How well do first-principles methods describe phenakite-type Li2MoO4?

Lattice constant c: calculated: HSEsol 9.481 Å; PBEsol 9.551 Å; HSE06+D3 9.45 Å; HSE06 9.572 Å; LDA 9.359 Å; PBE 9.677 Å; optB86b-vdW 9.593 Å; r2SCAN 9.535 Å; revPBE 9.834 Å; vdW-DF3-opt2 9.567 Å; RPBE 9.861 Å; PBE0 9.569 Å; r²SCAN+D4 9.507 Å; r²SCAN0 9.482 Å | measured: 9.588 Å
Volume: calculated: PBE 14.02 Å³/atom; PBEsol 13.48 Å³/atom; PBE0 13.56 Å³/atom; BEEF-vdW 14.16 Å³/atom; revPBE 14.69 Å³/atom; SCAN 13.34 Å³/atom; LDA 12.66 Å³/atom; r2SCAN 13.42 Å³/atom; r²SCAN+D4 13.27 Å³/atom; MS2 13.38 Å³/atom; vdW-DF2 14.1 Å³/atom; HSE06 13.57 Å³/atom; HSE06+D3 12.98 Å³/atom; r²SCAN+rVV10 13.21 Å³/atom | measured: 13.49 Å³/atom (150 K, diffraction)
Lattice constant a: calculated: PBE 14.52 Å; rev-vdW-DF2 14.38 Å; SCAN 14.28 Å; HSE06+D3 14.14 Å; r²SCANh 14.28 Å; PBE0 14.36 Å; LAK 14.3 Å; rVV10 14.37 Å; vdW-DF-cx 14.43 Å; PBEsol 14.33 Å; LDA 14.03 Å; r2SCAN 14.31 Å; HSE06 14.36 Å; vdW-DF3-opt2 14.33 Å | measured: 14.318 Å (150 K, diffraction); 14.33 Å; 14.24 Å
Static dielectric constant: calculated: PBEsol 5.51; HSEsol 5.31; HSE06+D3 5.23; r²SCAN+D4 5.25; LDA 5.47; PBE+D3 5.43; revPBE+D3 5.43; PBE 5.55; HSE06 5.35; r²SCANh 5.22; PBE0 5.34; r²SCAN+rVV10 5.25; B3LYP 5.35; r2SCAN 5.27 | measured: 5.5 (ceramic, at microwave frequency)
Formation energy: calculated: revPBE+D3 -2.104 eV/atom; vdW-DF2 -2.543 eV/atom; HSE06 -2.194 eV/atom; PBE0 -2.203 eV/atom; HSE06+D3 -2.162 eV/atom; PBE -2.206 eV/atom; optB86b-vdW -2.293 eV/atom; RPBE -2.128 eV/atom; SCAN -2.343 eV/atom; MS2 -2.194 eV/atom; PBEsol -2.195 eV/atom; r2SCAN -2.323 eV/atom; optB88-vdW -2.393 eV/atom; LDA -2.392 eV/atom | measured: -1520 kJ/mol, or -2.251 eV/atom (formation enthalpy, 298.15 K, National Bureau of Standards evaluation of thermochemical measurements)
Density: calculated: HSE06 3.04 g/cm³; r2SCAN 3.07 g/cm³; r²SCAN+U 3.07 g/cm³ | measured: 3.03 g/cm³ (single crystal)